[GAM] HfThCl₈ in I-4m2: calculated E_g = 3.20 eV
[DFT (PBEsol)] RhAl₂In in I-4m2: lowest zone-centre optic mode frequency (negative when imaginary) = 82.59 cm-1
[HISS] CsBa₂O₆At in R-3: Debye temperature Θ_D from the average sound velocity = 219.8 K
[r2SCAN+D3(BJ)] dehydroxylated pyrophyllite (Al₂Si₄O₁₁): mean atomic volume = 12.8 Å³ per atom [experimental value: volume 13.06 Å³/atom (diffraction)]